Calculated properties

| formula | symmetry | case | functional | remark | result | experiment |
|---|---|---|---|---|---|---|
| orthorhombic ordered MgTe0.75S0.25 | Pmm2 | cadmium in an interstitial position (Cd_i) | r2SCAN+rVV10 | - | volume that one added Cd atom takes up 30.5 Å³; change of the cell's net moment with one Cd atom added 0.00 μB | - |
| orthorhombic La2Cu2Sn | Cmmm | - | r²SCAN | - | bulk modulus 64 GPa | - |
| tetragonal Ti2Cu3 | P4/nmm | (111) surface plane | r²SCAN | - | surface energy 2.0 J/m² | - |
| rhombohedral PtTe | R-3m | (0001) surface plane | BEEF-vdW, on RPBE's structures | - | adsorption energy of O by BEEF-vdW 1.91 eV; adsorption energy of OOH by BEEF-vdW 4.09 eV; adsorption energy of O less that of OOH by BEEF-vdW -2.17 eV | - |
| black dioptase (CuSiO3) | R-3 | (10-11) surface plane | RPBE | on (10−11), C next to Cu, H to Cu and O | barrier to splitting gaseous CH4 in RPBE 0.977 eV; transition-state energy for splitting CH4 in RPBE 0.98 eV | - |
| sulvanite Cu3NbS4 | P-43m | - | Slack's formula on r2SCAN+rVV10's elastic constants | - | lattice thermal conductivity at 300 K by Slack's formula 5.5 W/(m K) | thermal conductivity 2.71 W/(m K) (polycrystal, 323 K, laser flash) |
| monoclinic InSbSe | Pm | - | optB86b-vdW | - | barrier to sliding 1.46 meV/Å²; barrier to sliding, at the harder gap if there are two 1.46 meV/Å² | - |
| tetragonal Ti2Rh3Cu | P4/mmm | (103) surface plane | r²SCAN | - | work function 4.5 eV | - |
| rock-salt LuTe | - | - | r2SCAN+rVV10 | - | net magnetic moment 0.0 μB per atom | - |
| zinc-blende InN | - | start: HSE06 | G0W0@HSE06 | - | least direct gap by G0W0 from HSE06 0.67 eV; excess of the least direct gap over the band gap by G0W0 from HSE06 0.00 eV | band gap 0.61 eV (zincblende, direct) |
| orthorhombic Y2Te3 | Fddd | - | r²SCAN | - | Debye mean of the sound speeds 2.26 km/s; highest sound speed in any direction 3.82 km/s; lowest sound speed in any direction 1.84 km/s; acoustic impedance of a polycrystal 18.2 MRayl; least lattice thermal conductivity at 300 K by Cahill's model 0.38 W/(m K) | - |
| BiTaO4 | Pnna | - | HSE06+D3 | - | volume 13 Å³ per atom | volume 13.72 Å³/atom (diffraction) |
| trigonal CaAg2Se2 | P-3m1 | - | r2SCAN+rVV10 | - | density 6.05 g/cm³; energy above competing phases 25 meV/atom; cohesive energy 3.78 eV/atom | - |
| CaIn5O8 | P4332 | - | r²SCAN | - | theoretical band gap 0.0 eV | - |
| Sc2CuGa8 | P4/mmm | (001) surface | r²SCAN | - | surface energy 1.1 J/m² | - |
| rhombohedral Ca3TaO6 | R-3 | - | HSE | - | density 4.57 g/cm³; energy above competing phases 137 meV/atom | - |
| InGaO3 II | - | - | DD-r2SCANH with spin-orbit coupling | - | theoretical band gap 4.4 eV | InGaO3 (β-Ga2O3 type, C2/m): band gap 3.3 eV (approximate) |
| rhombohedral Ce3MgIr8 | R3m | - | r²SCAN | - | elongation of the equilibrium shape 1.03; flatness of the equilibrium shape 1; share of the equilibrium shape on its main form of face 20.5 %; mean surface energy of the equilibrium shape 1.90 J/m²; formation energy of a 5 nm particle -0.440 eV per atom; sphericity of the equilibrium shape 0.98 | - |
| beta′-CuZn | - | - | r²SCAN | - | net magnetic moment 0.0 μB per atom | - |
| orthorhombic MgPtSi | Pnma | - | r²SCAN | - | formation energy -0.8 eV per atom | - |
| rhombohedral HgIn4P4S | R3m | - | r²SCAN | - | shear modulus 30 GPa; Young's modulus 79 GPa | - |
| B2 MgAg | - | - | r²SCAN | - | net magnetic moment 0.0 μB per atom | - |
| La3CuSiS7 | P63 | (10-11) surface | r²SCAN | - | surface energy 0.8 J/m² | - |
| orthorhombic CuGeAsS | Pmn2_1 | - | HSE | - | theoretical band gap 0.8 eV | - |